At the DFT (r2SCAN) level, Zn4Hf5(107) in No. 139 shows a γ_surf of 2.02 J m-2. At the r2SCAN+U level, W2O3 in R-3c shows a largest local moment of 1.28 μ_B and a volume magnetization μ_0M of 0.00 T. According to DFT (r2SCAN), Zn4CO in No. 1 has a crystal density of 5.84 g/cm³, a decomposition energy ΔE_d (compound minus competing phases) of 86 meV/atom, an energy of cohesion of 3.18 eV per atom and a N(E_F) of 0.15 per eV per atom. According to DFT (r2SCAN), InMnPd2 in No. 51 has a net magnetization of 0.00 μB per atom. At the DFT (r2SCAN) level, Al2GaAg in No. 166 shows an average volume per atom of 16.6 Å³ per atom. According to hybrid DFT (HSE06), Na5SiP3 in No. 14 has an E_form of -0.48 eV per atom. According to r2SCAN+rVV10, Sb2B4O5F8 in No. 1 has a shear modulus of 13 GPa and a Young's modulus of 33 GPa. At the DFT (r2SCAN) level, CaSr2H6 in No. 189 shows an E_form of -0.65 eV per atom. According to r2SCAN+rVV10, Ir3BSb in No. 2 has a crystal density of 15.15 g/cm³, a decomposition energy ΔE_d (compound minus competing phases) of 115 meV/atom, an energy of cohesion of 6.51 eV per atom and a N(E_F) of 0.46 per eV per atom. According to DFT (r2SCAN), ZrTiMn2Ge2 in P-62m has a bulk modulus B of 113 GPa. According to PBEsol+DMFT at 600 K with a fixed double counting, Pd5NiP in No. 123 (double counting: fixed, bands: pbesol, kelvin: 600) has a magnetic-ion PDOS normalized to the total DOS at the poorer DMFT gap edge (0 when the gap is absent or determined by a wide band) of 0.00 %. According to DFT (r2SCAN), Fe2Mn2Nb2Si5 in No. 72 has an average volume per atom of 12.9 Å³ per atom. According to hybrid DFT (HSE06), CsRb2TlAt4 in R-3m has a calculated energy band gap of 3.55 eV. According to DFT (r2SCAN), PbTi9Si2C6 in No. 193 has a net magnetization of 0.00 μB per atom. As measured, WOCl4 (I4) has a volume of 23.94 Å³/atom (diffraction). According to r2SCAN+U+rVV10, WOCl4 in I4 has an average volume per atom of 23.2 Å³ per atom. As measured, Al2Si2O9H4 (Cc) has a volume of 9.63 Å³/atom (diffraction). According to r2SCAN+rVV10, Al2Si2O9H4 in No. 9 has an average volume per atom of 9.5 Å³ per atom. At the DFT-PBEsol level, ordered Hf0.5Ti0.5(210) in No. 221 shows a vacuum work function of 3.77 eV. At the DFT (r2SCAN) level, Sn3Hf in No. 21 shows an E_form of -0.14 eV per atom. According to r2SCAN+U, Mn2SiO5 in No. 88 has an average volume per atom of 11.1 Å³ per atom. At the DFT (r2SCAN) level, Al12ScNi7Be2NaO36 in No. 174 shows an E_form of -2.37 eV per atom. According to DFT (r2SCAN), GaBiBa2O6(100) in No. 225 has a γ_surf of 1.05 J m-2. At the DFT (r2SCAN) level, RuSnBaO5 in No. 166 shows an E_form of -1.93 eV per atom. At the DFT (r2SCAN) level, NbHfTh2Sb2 in No. 71 shows a crystal density of 10.41 g/cm³, a decomposition energy ΔE_d (compound minus competing phases) of 81 meV/atom, an energy of cohesion of 5.62 eV per atom and a N(E_F) of 0.56 per eV per atom. Measurements on WC (P-6m2) find a Young's modulus of 720 GPa (298 K). Measurements on WC (hexagonal, P-6m2) find a shear modulus of 282 GPa. At the DFT (r2SCAN) level, cubic WC shows a shear modulus of 170 GPa and a Young's modulus of 445 GPa. At the DFT (r2SCAN) level, CuSiO in P1 shows an average volume per atom of 13.8 Å³ per atom. Experimentally, ZrO2 (monoclinic, P21/c) has a density of 5.65 g/cm³. Experimentally, ZrO2 (phase not stated) has a cohesive energy of 7.573 eV per atom (heats of formation). At the r2SCAN+rVV10 level, rutile-type ZrO2 in No. 136 shows a crystal density of 5.33 g/cm³ and an energy of cohesion of 7.62 eV per atom. At the r2SCAN+rVV10 level, SnMnBi2S6 in No. 4 shows a net magnetization of 0.00 μB per atom. At the DFT (r2SCAN) level, Sc3N in No. 164 shows a net magnetization of 0.00 μB per atom. According to DFT (r2SCAN), Mn2Na3P3 in No. 11 has an E_form of -0.51 eV per atom. Experiment gives K0.5Li0.5MgSi2O5F (C2/m) a density of 2.82 g/cm³ (taeniolite). According to r2SCAN+rVV10, tainiolite-1M (K0.5Li0.5MgSi2O5F) has a crystal density of 2.91 g/cm³ and an energy of cohesion of 5.94 eV per atom. According to r2SCAN+rVV10, CrSeI in No. 164 (remark: the magnetic order is undecided) has a largest local moment of 3.00 μ_B, a volume magnetization μ_0M of 0.45 T and an E(lowest non-FM order) − E(FM) of 0.4 meV per magnetic atom. According to DFT (r2SCAN), TaTiCuO5 in No. 4 has an average volume per atom of 13.7 Å³ per atom.